Calculated properties

ordered LiBa0.5Ca0.5Sb0.5As0.5 in #12 / HSE06 / volume 26 Å³ per atom
Hf2 Se2 Ta1 Te6 Zr1 in #1 / HSE06+D3(BJ) / volume 26 Å³ per atom
Ti2Pt2SnSi in P-4m2 / r2SCAN / volume 18 Å³ per atom
MgCdInBi in Pmmm, -1.6% uniaxial strain along [001] / mBEEF / volume 25 Å³ per atom
magnesium mercury zinc sulfide (MgHg2Zn3S6) in #156 / r2SCAN / volume 22 Å³ per atom
hafnium tin bismuth antimonide (Hf4Sn2Bi5Sb) in #42 / r2SCAN / volume 26 Å³ per atom
As2 La6 P3 Sb1 in #12 / HSE06 / volume 29 Å³ per atom
tin sulfide (SnS) in #36, at p = 1 GPa / vdW-DF / volume 28 Å³ per atom [measured: SnS (Pnma) at ambient pressure: volume = 24.19 Å³/atom (diffraction)]
Ba-Ir-Zn compound Ba2Ir2Zn in #71 / r2SCAN / volume 25 Å³ per atom
alpha-SrUO4 / PBEsol+U / volume 14 Å³ per atom
lanthanum yttrium scandium oxide (La2YScO6) in #146 / r2SCAN+D3(BJ) / volume 15 Å³ per atom
beryllium oxide (BeO) in #136, at p = 5 GPa / WC / volume 7 Å³ per atom [measured: BeO (P42/mnm) at ambient pressure: volume = 6.97 Å³/atom (diffraction)]
ordered Mg0.5Zn0.5RhGa in #164 / BEEF-vdW / volume 15 Å³ per atom
KRbCdSnCl6 in R3 / r2SCAN / volume 30 Å³ per atom
rubidium chromium fluoride (Rb2CrF4) in #139 / r2SCAN+rVV10 / volume 17 Å³ per atom
Ba-Rh-Zn compound Ba2Rh2Zn in #166 / SevenNet-0 (machine-learned potential) (remark: doubtful: it relaxed to a cell whose proportions differ from the given one's by over 8%) / volume 36 Å³ per atom
Ba2TaVN6 in Amm2 / HSE06 / volume 17 Å³ per atom
beryllium silver bromide (BeAg2Br4) in #121 / rSCAN / volume 29 Å³ per atom
V-Mo-Au compound V2MoAu in #123 / HSE06 / volume 15 Å³ per atom
ordered Zn0.8Hg0.2Se0.2Te0.8 in #82 / r2SCAN / volume 28 Å³ per atom
calcium manganese arsenide (CaMn2As2) in #164, biaxially strained by +2% in the (0001) plane / TM (remark: not the ground state) / volume 19 Å³ per atom
Ta-Nb-Mo compound TaNbMo3 in #107 / r2SCAN / volume 16 Å³ per atom
GaAl2PAs2 in P3m1 / PBEsol+D3 / volume 22 Å³ per atom
ordered LiMgSb0.5P0.5 in #99 / SCAN / volume 21 Å³ per atom